Compound  Symmetry  Case  Functional  Theoretical smallest direct gap [eV]  measured
K2ClI  R-3m  (11-20) surface, 11.4 Å film  WC  3.951  -
Al2AsSb  R3m  (11-20) surface, 10.5 Å film  PBE  0.962  -
hexagonal CdS  P6_3/mmc, No. 194  -  revPBE  0.859  CdS (P63mc): band gap 2.58 eV (at 1.3 K)
wurtzite ZnTe(11-20) surface  -  film thickness 12.8 Å  PBEsol  1.842  ZnTe (P63mc): optical gap 3.13 eV (nanostructure, 1.5 nm, (11-20) face, UV-Vis absorption)
orthorhombic Ge2SSe  Pmc2_1, No. 26  nanosheet, 2-layer  HSE06@PBE  1.662  bulk Ge2SSe (alloy, Pnma): smallest direct gap 1.38 eV (polarised absorption and photoreflectance)
orthorhombic Mg5SSe3Te(100) surface  Imm2, No. 44  film thickness 6.4 Å  TPSS  2.224  -
monoclinic PtZrS2Se2  Pm, No. 6  nanosheet, 1-layer slab  HSE06@PBE  1.763  -
As2SSe2  Cm  -  LDA  0.761  -
T2-Al2MgC2(10-11) surface  -  film thickness 10.5 Å  HSE06@PBE  2.531  -
rhombohedral GeSb2S2Te2  R3m, No. 160  -  rev-vdW-DF2  0.710  -
Bi2Sb2S3Te3  C2/m  -  HSE06@PBE  0.474  -
Hf4Se3S5  Cm  -  HSE06@PBE  1.590  -
orthorhombic GeSiO4  Cmmm, No. 65  -  SCAN  3.848  -
hexagonal PbSiC2(11-20) surface  P6_3mc, No. 186  film thickness 6.8 Å  HSE06@PBE  0.943  -
TiSiO4  Cmmm  -  PBEsol  1.086  -
trigonal AlGaInP3(11-20) surface  P3m1, No. 156  film thickness 7.9 Å  WC  1.526  -